Calculated properties

Experiment gives NbAs2 (C2/m) a volume of 18.01 Å³/atom (295 K, diffraction). Calculations on NbAs2 [C2/m] with DFT (PBEsol) yield an average volume per atom of 17.7 Å^3/atom.
Calculations on In2GeSiO7 [Cm] with DFT-LDA yield an average volume per atom of 12.1 Å^3/atom.
With r2SCAN+rVV10, we obtain for Ca2SnPBr3 [P4/mmm] (+1.5% uniaxial strain along [100]) an average volume per atom of 29.4 Å^3/atom.
With DFT (PBE), we obtain for TaSbSe5 [I4mm] an average volume per atom of 48.8 Å^3/atom.
As measured, unstrained SrBiO2I (Cmcm) has a volume of 22.80 Å³/atom (diffraction). With DFT (PBEsol), we obtain for SrBiO2I [Cmcm] (biaxial ε∥ = -1%, (010) plane) an average volume per atom of 22.3 Å^3/atom.
Experiment gives NbRu2Al (Fm-3m) a volume of 14.43 Å³/atom (diffraction). With revPBE, we obtain for NbRu2Al [P4/mmm] an average volume per atom of 15.0 Å^3/atom.
With DFT (PBE), we obtain for IrMoO4 [Cmmm] (remark: not the ground state) an average volume per atom of 11.2 Å^3/atom.
With GFN1-xTB (tight binding), we obtain for ordered Sn0.5Ge0.5Si2N4 [Pm] (biaxial ε∥ = -2%, (001) plane) an average volume per atom of 11.5 Å^3/atom.
Measurements on YCd3 (Fm-3m) at ambient pressure find a volume of 25.45 Å³/atom (diffraction). Calculations on YCd3 [Fm-3m] (at 2 GPa) with PET-OMat-S (machine-learned potential) yield an average volume per atom of 22.5 Å^3/atom.
With PET-OMat-S (machine-learned potential), we obtain for ordered Sn0.25Si0.25Ge0.5 [P3m1] (biaxial ε∥ = +0.75%, (0001) plane) an average volume per atom of 26.1 Å^3/atom.
With DFT (PBEsol), we obtain for ordered Zr0.5Hf0.5Si0.5Ge0.5 [Pm] an average volume per atom of 17.5 Å^3/atom.
With PET-OMAD-S (machine-learned potential), we obtain for ordered Sc0.5Al0.5N [R-3m] an average volume per atom of 9.7 Å^3/atom.
Measurements on unstrained Ba2TiSi2O8 (P4bm) find a volume of 14.55 Å³/atom (diffraction). Calculations on Ba2TiSi2O8 [P4bm] (+3% biaxial strain in the (001) plane) with r2SCAN meta-GGA yield an average volume per atom of 15.1 Å^3/atom.
With MACE-MPA-0 (machine-learned potential), we obtain for NaPSeTe [P3m1] (at 1.5 GPa) an average volume per atom of 30.1 Å^3/atom.
With SevenNet-l3i5 (machine-learned potential), we obtain for Zn3As2S2Cl8 [C2/m] (at 4 GPa) an average volume per atom of 21.1 Å^3/atom.
With PET-OMAD-S+D3(BJ) (machine-learned potential), we obtain for ordered Ga0.5Al0.5Sb [R3m] (biaxial ε∥ = -3%, (0001) plane) an average volume per atom of 26.7 Å^3/atom.
Experimentally, CoSi2 (Fm-3m) at ambient pressure has a volume of 12.87 Å³/atom (diffraction). Calculations on fluorite-type cobalt disilicide [Fm-3m] (at 2 GPa) with GFN1-xTB (tight binding) yield an average volume per atom of 13.5 Å^3/atom.
Measurements on unstrained MgO (Fm-3m) find a volume of 9.31 Å³/atom (296 K, diffraction). Calculations on B4 magnesium monoxide (-0.8% strain applied along the [1-100] axis) with PBE+D3(BJ) yield an average volume per atom of 12.2 Å^3/atom.
With PET-OMAD-S (machine-learned potential), we obtain for SrAgSF [P4/nmm] an average volume per atom of 18.1 Å^3/atom.
Calculations on NbPtNi2Si4 [Pm] with DFT (PBEsol) yield an average volume per atom of 14.0 Å^3/atom.
Calculations on GST-124 (GeSb2Te4) [R3m] with DFT-LDA yield an average volume per atom of 29.8 Å^3/atom.
With DFT (PBEsol), we obtain for MoGeSi [I4mm] (biaxial ε∥ = +3%, (001) plane) an average volume per atom of 14.8 Å^3/atom.
In experiments on W (Im-3m), the volume is 15.85 Å³/atom (298 K, diffraction). Calculations on α-wolfram with RPBE yield an average volume per atom of 16.3 Å^3/atom.
With DFT-LDA, we obtain for CdIn2Se2Te2 [C2] (-1.5% uniaxial strain along [100]) an average volume per atom of 30.2 Å^3/atom.
Calculations on Ga4As3Sb [Cm] (+1% biaxial strain in the (001) plane) with PET-OMat-S (machine-learned potential) yield an average volume per atom of 25.7 Å^3/atom.
With DFT (PBE), we obtain for LaFePtGe2 [I-4m2] an average volume per atom of 19.1 Å^3/atom.
When unstrained Ni4B3 (Pnma) is measured, the volume is 8.36 Å³/atom (diffraction). With DFT (PBEsol), we obtain for Ni4B3 [Pnma] (-0.8% biaxial strain in the (010) plane) an average volume per atom of 8.1 Å^3/atom.
With DFT (PBEsol), we obtain for HfMoN2 [P3m1] (biaxial ε∥ = -0.8%, (0001) plane) an average volume per atom of 10.6 Å^3/atom.
With optB88-vdW, we obtain for Li3NbS4 [P-43m] (+2.25% biaxial strain in the (001) plane) an average volume per atom of 28.1 Å^3/atom.
Calculations on W3Mn3Pt2 [P-6m2] (biaxial ε∥ = -3%, (11-20) plane) with DFT (PBEsol) yield an average volume per atom of 13.4 Å^3/atom.
Measurements on BeCl2 (Ibam) find a volume of 22.58 Å³/atom (diffraction). With r2SCAN+D3(BJ), we obtain for SiS2-type beryllium dichloride an average volume per atom of 21.6 Å^3/atom.
With PET-OMAD-S (machine-learned potential), we obtain for TaNb5P6 [Pmm2] an average volume per atom of 15.5 Å^3/atom.